DFT results

SnPb4S4Se (space group C2/m, #12), neutral missing S atom (next to 6 Pb), supercell of 30 atoms; LDA; calculated width of the largest electronic gap close to EF: 0.365 eV; calculated HOMO-LUMO gap: 0.365 eV
perovskite NiKF3, neutral missing K atom, supercell of 40 atoms; GGA-PBEsol (remark: doubtful); total spin moment ms of the cell: 0.001 Bohr magnetons; largest single-site spin moment (m_max): 1.542 Bohr magnetons
InCu3Au (space group C2/c, #15), Pb substituting for In, 1 out of 6; r²SCAN; substitution energy: 1.03 eV
PdTiGe (space group P-62m, #189), Nb substituting for Pd, dopant: Nb, 5.56%; GGA-PBEsol; density of states N(E) averaged over approximately EF ± 0.4 eV: 0.608 states/eV per atom
GaCuPd (space group I4mm, #107); LDA (remark: doubtful: it includes the strain energy of another functional's geometry); formation energy per atom: -0.36 eV/atom
Ga3CuBa (space group I4mm, #107); r²SCAN; a-axis lattice constant: 4.418 Å; c-axis lattice parameter: 10.90 Å; crystallographic density Dx: 6.396 g/cm^3; average nearest-neighbour interatomic distance: 2.722 Å; shortest interatomic distance: 2.537 Å
Ni2TaS3 (space group P2_1/m, #11), sheet, 1-layer-thick film; rev-vdW-DF2; work function: 5.53 eV
AlMo4S8 (space group I-4m2, #119); SevenNet-l3i5 (machine-learned potential); volume: 18.2 Å3/atom [observed: AlMo4S8 (F-43m): volume = 17.65 Å³/atom (diffraction)]
AlIn4P2Sb3(100) (space group C2, #5), 9.7 Å thick; r²SCAN; calculated electronic band gap: 1.12 eV
MgCaBa6(100) (space group I4/mmm, #139), 12.7 Å thick; HSE12s; work function: 2.47 eV
ramsdellite TiO2 (space group Pnma, #62), Au substituting for Ti, 1 out of 8; LDA (remark: doubtful: it includes the strain energy of another functional's geometry); substitution energy: 10.57 eV
InAu4P10 (space group R3m, #160), neutral N interstitial, 30-atom host supercell, chemical potentials taken from the elemental phases; GGA-PBEsol; formation energy E_f: 1.47 eV